First-principles data

cubic Li2NiGe3O8 in P4_332, #212
functional: r²SCAN+U
nickel 3d occupation number per atom: 8.2
centre of gravity of the occupied Ni 3d states with respect to the top of the valence band: -2.25 eV
germanium 4s occupation number per atom: 0.6
centre of gravity of the occupied Ge 4s states with respect to the top of the valence band: -7.77 eV
germanium 4p occupation number per atom: 0.9
centre of gravity of the occupied Ge 4p states with respect to the top of the valence band: -4.84 eV

tetragonal tungsten bronze Ba3Ta5O15
functional: DFT-r2SCAN
rigidity modulus: 108 GPa
E: 273 GPa
negative ratio of transverse to axial strain: 0.26
crystal density: 8.13 g/cm3
bulk modulus under hydrostatic loading: 187 GPa
elastic anisotropy index Aᵁ: 0.44

rhombohedral Cs2B12Br12 in R-3, #148
functional: r²SCAN+rVV10
calculated Eg: 3.1 eV

monoclinic Zr5Fe2 in C2/c, #15
functional: DFT-r2SCAN
compression modulus: 94 GPa

tetragonal Fr3Mg2H7 in I4/mmm, #139
functional: DFT-r2SCAN
mean atomic volume: 19 Å^3/atom

trigonal (NH4)2TiF6 (ammonium hexafluorotitanate) in P-3m1, #164
functional: r²SCAN+rVV10
calculated Eg: 5.5 eV

hexagonal Sc2HfGa6 in P6/mmm, #191
functional: DFT-r2SCAN
density of states at the Fermi level: 0.29 per eV per atom

monoclinic Sc6BiSb2Te3 in C2/m, #12
functional: r²SCAN+rVV10
DOS at EF with SOC: 0.52 per eV per atom

rhombohedral MgSi2 in R-3m, #166
functional: DFT-r2SCAN
calculated Eg: 0.0 eV

monoclinic Sr2WMoO6 in P2_1/c, #14
functional: r²SCAN+U
B/G ratio: 2.32
longitudinal elastic wave velocity (vl): 6.18 km/s
transverse speed of sound: 3.23 km/s
Debye velocity: 3.62 km/s
T_Debye: 458 K
κ_min: 1.3 W/(m K)

monoclinic Cu2Ge(PO4)2(OH)2·4H2O in P2_1/c, #14
functional: r²SCAN+U
mean atomic volume: 9 Å^3/atom
experimental value: volume = 9.24 Å³/atom (291 K, diffraction)

monoclinic Sc8Pd2Pt in C2/m, #12
functional: DFT-r2SCAN
density of states at the Fermi level: 0.70 per eV per atom